Computed values

HSE06@PBE gives the AlGaP2(11-20) surface [P3m1, no. 156] (thickness t = 5.8 Å) an IP of 6.18 eV.
WC gives the GaAlN2(11-20) surface [R3m, no. 160] (thickness t = 6.3 Å) an IP of 5.82 eV.
HSE06@PBE predicts that the GeSiO4(110) surface [C222_1, no. 20] (thickness t = 15.0 Å) has an IP of 9.67 eV.
r2SCAN predicts that the zirconium titanate(100) surface [Pmma, no. 51] (thickness t = 3.9 Å) has an IP of 7.41 eV.
r2SCAN gives the rock salt tin selenide(001) surface [Fm-3m, no. 225] (thickness t = 6.0 Å) an IP of 4.31 eV. In the lab, SnSe (orthorhombic (GeS-type, Pnma)) shows an ionisation energy of 4.92 eV ((100) face, XPS secondary cut-off).
PBE+D3 predicts that the (100) surface of Te5Se [P2] (17.4 Å film) has an IP of 5.01 eV.
PBEsol predicts that the wurtzite beryllium oxide(10-10) surface [P6_3mc, no. 186] (thickness t = 11.7 Å) has an IP of 7.10 eV.
PBEsol predicts that the wurtzite zinc oxide(10-10) surface [P6_3mc, no. 186] (thickness t = 11.2 Å) has an IP of 5.85 eV. Experimentally, it has an ionisation energy of 7.82 eV ((10-10) face).
PBEsol gives a thin film exposing the (111) face of magnesium silicide (≈15 Å thick, Mg → Be substitution at the outermost Mg sites) an IP of 4.80 eV.
LDA gives the (001) surface of galena (lead sulfide) [Fm-3m, no. 225] (thickness t = 8.8 Å) an IP of 4.53 eV. Experimentally, PbS (Fm-3m) has an ionisation energy of 5 eV (photoemission threshold).
PBEsol predicts that the (110) surface of zinc-blende ZnSe [F-43m] (10.0 Å film) has an IP of 5.66 eV. Experimentally, it has an ionisation energy of 6.82 eV ((110) face).
PBE+D3(BJ) predicts that the aluminum phosphate(001) surface [P2_1, no. 4] (thickness t = 9.0 Å) has an IP of 8.06 eV.